stannite copper zinc germanium selenide [I4̄2m, tetragonal] ((110)-plane biaxial strain: +1.5%) was studied in HSE, where its volume equals 23 Å³/atom. In the lab, unstrained Cu2ZnGeSe4 (I-42m) shows a volume of 21.73 Å³/atom (diffraction).
Within rVV10, C₄H₇BrINS₂ [Cc, monoclinic] (6 GPa) (remark: doubtful: the cell isn't fully relaxed) is found to have a volume of 11 Å³/atom. Measurements on C4H7BrINS2 (Cc) at ambient pressure find a volume of 14.56 Å³/atom (293 K, diffraction).
RhCoCr₆ [P4̄m2, tetragonal] was studied in GGA-PBEsol, where its volume equals 12 Å³/atom.
Within rVV10, C₆H₈As₂O₄ [P2₁/c, monoclinic] is found to have a volume of 11 Å³/atom.
CrZr₆Sb₂ [P6̄2m, hexagonal] was studied in r²SCAN, where its volume equals 22 Å³/atom.
Ga₂Ag₂Ca₂Ba [R3̄m, rhombohedral] was studied in r²SCAN, where its volume equals 29 Å³/atom.
TiVCSi [P-3m1] (-1.6% uniaxial strain along [0001]) was studied in HSE, where its volume equals 12 Å³/atom.
Within GGA-PBEsol, In₄NSb₃ [R3m, rhombohedral] (6 GPa) is found to have a volume of 27 Å³/atom.
Within BLYP, RhCaO₆Br [P312, trigonal] ((0001)-plane biaxial strain: +1.2%) is found to have a volume of 14 Å³/atom.
CdAg₇ [Fmmm, orthorhombic] was studied in PET-OMAD-S (machine-learned potential), where its volume equals 17 Å³/atom.
Within GGA-PBEsol, MnAl2 [P4/mmm] (spins parallel) is found to have a volume of 16 Å³/atom.
Bi₃SbS₂Te₄ [R3m, rhombohedral] was studied in r²SCAN+D3(BJ), where its volume equals 31 Å³/atom.
D023 MnPd3 [I4/mmm] was studied in MACE-MPA-0 (machine-learned potential) (remark: not the ground state), where its volume equals 15 Å³/atom. Experiment gives it a volume of 14.83 Å³/atom (diffraction).
Within EAM (force field), Ag₂Pt₄MoTi [P4̄m2, tetragonal] is found to have a volume of 16 Å³/atom.
Within r²SCAN, Au2CuAs [P4/mmm] is found to have a volume of 17 Å³/atom.
B11 TiAu [P4/nmm] (-1.6% uniaxial strain along [001]) was studied in GGA-PBEsol, where its volume equals 16 Å³/atom. Experiment gives unstrained TiAu (Pm-3m) a volume of 17.23 Å³/atom (diffraction).